Simulation summary

Al2SeS (space group P21/m) by MS-PBEl -> hole effective mass (harmonic mean over directions) 0.663 m₀
Mo<sub>2</sub>As<sub>3</sub> (space group C2/m, no. 12), -1.6% (001) biaxial strain by DFT-r2SCAN -> lattice constant a 13.19 Å, lattice constant b 3.221 Å, c lattice constant 9.646 Å, crystal density 8.132 g/cm3, mean distance to the closest neighbouring atom 2.497 Å, shortest bond length from Mo to its first coordination sphere 2.488 Å; vs measured: Mo2As3 (C2/m): b = 3.235, c = 9.643 Å (quoted from ICSD 43184, on the paper's own axes)